calcium indium nitride (Ca2InN) [Cmcm, orthorhombic], (001) slab, film thickness 12.5 Å / DFT (PBE) / E_vac − EF: 3.20 eV
Al2Hf4CN [P-3m1, trigonal], neutral vacant Hf site (next to 3 N), 32-atom supercell / DFT (PBEsol) / mean outward relaxation of the nearest neighbours around the defect: 0.103 angstrom / maximum host-atom displacement: 0.103 angstrom
orthorhombic NbKO3, neutral vacant K site, 30-atom supercell / DFT (PBE) / mean outward relaxation of the nearest neighbours around the defect: 0.024 angstrom / maximum host-atom displacement: 0.051 angstrom
Ni-Sn compound Ni3Sn4 [C2/m, monoclinic], (001) slab, film thickness 10.0 Å / DFT (PBEsol) / E_vac − EF: 4.37 eV
ordered W0.5Mo0.5SeTe [P3m1, trigonal], substitutional Bi impurity at the Te site (next to 3 W), site fraction 1/8 / optB88-vdW (remark: doubtful) / net magnetic moment of the simulation cell (spin only): 0.000 Bohr magnetons / largest atomic spin magnetic moment: 0.000 Bohr magnetons
niobium tungsten molybdenum sulfide (NbWMo2S8) [Pmm2, orthorhombic], substitutional Se impurity at the S site (site 4 of 4), site fraction 1/16 / GFN1-xTB (tight binding) / N(E) within ~0.4 eV of EF: 0.287 states/eV per atom
MoTaCN [P3m1, trigonal] / r2SCAN meta-GGA / cell volume per atom: 10.7 A^3/atom
ordered In0.25Ga0.5Al0.25As [R3m, rhombohedral], substitutional N impurity at the As site (next to 4 Ga), site fraction 1/16 / DFT (PBE) / energy of substitution: 1.75 eV
ordered AlP0.4As0.4Sb0.2 [Imm2, orthorhombic], neutral Sb antisite on the Al site (next to 4 As), 30-atom supercell, elemental reference states / PET-OMat-S (machine-learned potential) / ΔEf: 2.44 eV
ZrGeTe4 [Cmc2_1, orthorhombic], two-dimensional structure, 1 monolayer / PBE+D3(BJ) / directionally averaged hole effective mass (harmonic mean): 0.175 m_e
TiCo2Hg [Fm-3m] / PET-OMat-S (machine-learned potential) / cell volume per atom: 14.0 A^3/atom
cesium silver sulfide (CsAg3S2) [C2/m, monoclinic], (100) slab, film thickness 14.6 Å / PBE+D4 (remark: doubtful: it includes the strain energy of another functional's geometry) / surface energy γ: 0.64 J m-2
gold cadmium antimonide (AuCdSb) [F-43m, cubic], (110) slab, film thickness 4.7 Å / DFT-LDA / N(E) within ~0.2 eV of EF: 0.266 states/eV per atom
palladium platinum cobalt oxide (PdPt2Co3O6) [C2/m, monoclinic], (010) slab, film thickness 4.2 Å / SevenNet-0 (machine-learned potential) / surface energy γ: 0.73 J m-2
CaGa2GeTe [P63mc], neutral Ga-on-Te antisite, 30-atom cell / DFT (PBE) / N(E) within ~0.4 eV of EF: 0.247 states/eV per atom
K-Ca-Bi compound K5Ca2Bi3 [I4/mmm, tetragonal], (100) slab, film thickness 11.3 Å / DFT (PBE) / surface energy γ: 0.29 J m-2
hafnium niobium aluminum carbide (HfNbAlC) [P-3m1, trigonal] / r2SCAN meta-GGA / N(E) within ~0.4 eV of EF: 0.325 states/eV per atom
manganese cobalt germanide (MnCoGe) [P6_3/mmc, hexagonal] / DFT-LDA / N(E) within ~0.2 eV of EF: 0.730 states/eV per atom / spin polarization P close to the Fermi level: -10.42 % / largest atomic spin magnetic moment: 2.853 Bohr magnetons; vs experimental value: ordered moment 2.4 μB (hexagonal Ni2In-type, for Mn, NMR)
high-temperature clinoenstatite (MgSiO3) [C2/c, monoclinic], (001) slab, film thickness 7.4 Å / DFT-LDA / EA: 3.07 eV
D022 Al3V (100) [I4/mmm, tetragonal], film thickness 7.5 Å / r2SCAN meta-GGA (remark: doubtful: it includes the strain energy of another functional's geometry) / surface energy γ: 2.03 J m-2
3C-AlN (110), film thickness 4.7 Å / PET-OMAD-S+D3(BJ) (machine-learned potential) / surface energy γ: 2.89 J m-2
TaS2 [R-3m], N substituting for S (site 2 of 2), 1 in 16 / DFT-LDA (remark: doubtful: it includes the strain energy of another functional's geometry) / energy of substitution: 0.10 eV
β-NaFeO2-type GaLiS2 (100), film thickness 13.1 Å / PBE0@PBE / theoretical band gap: 4.36 eV; vs experimental value: GaLiS2 (Pna21): optical gap 4.02 eV (at 80 K, from a Tauc plot of absorption, on a single crystal)
ordered PbS0.2Se0.8 [Immm, orthorhombic], substitutional P impurity at the Se site (site 1 of 2), dopant: P, 25% / r2SCAN meta-GGA / theoretical largest energy gap near the Fermi level: 0.345 eV / theoretical electronic gap between occupied and empty levels: 0.000 eV
ordered Al0.75In0.25N [Pm-3m, cubic], neutral vacant In site, 32-atom supercell, elemental reference states / DFT-LDA (remark: doubtful) / ΔEf: 2.42 eV
NbVO5 [Cm], (010) surface, 3.7 Å film / HSE06 hybrid DFT / theoretical smallest valence-to-conduction band gap at the same k-point: 3.777 eV
CuPt-ordered InAlP2 [R3m], (11-20) surface, 4.0 Å film / DFT (PBEsol) (remark: doubtful: it includes the strain energy of another functional's geometry) / surface energy γ: 0.65 J m-2
strontium copper arsenide (SrCu4As2) [R-3m, rhombohedral] / r2SCAN meta-GGA (remark: doubtful: it includes the strain energy of another functional's geometry) / heat of formation: -0.41 eV/atom
ordered CdS0.2Te0.8 [Cm, monoclinic], substitutional Bi impurity at the Te site (site 1 of 4), site fraction 1/12 / r2SCAN meta-GGA (remark: doubtful: the moment doesn't fit the electron count, so bands are partly filled on this k-mesh) / net magnetic moment of the simulation cell (spin only): 0.556 Bohr magnetons / largest atomic spin magnetic moment: 0.145 Bohr magnetons
tausonite (TiSrO3) / DFT (PBEsol) / unit-cell parameter a: 3.891 angstrom / density ρ: 5.172 g cm⁻³ / avg. NN distance rNN: 2.107 angstrom / mean interatomic distance between strontium and its 12 nearest neighbouring atoms: 2.751 angstrom; vs experimental value: a = 3.91 Å (single crystal, substrate, X-ray diffraction), density 5.13 g/cm³ (specific gravity)
tantalum hafnium aluminum carbide (Ta2HfAlC2) [P-6m2, hexagonal] / DFT (PBE) / unit-cell parameter a: 3.190 angstrom / c-axis length: 19.14 angstrom
Sn2SSe3 [P21/m] / PET-OMat-S+D3(BJ) (machine-learned potential) / cell volume per atom: 25.1 A^3/atom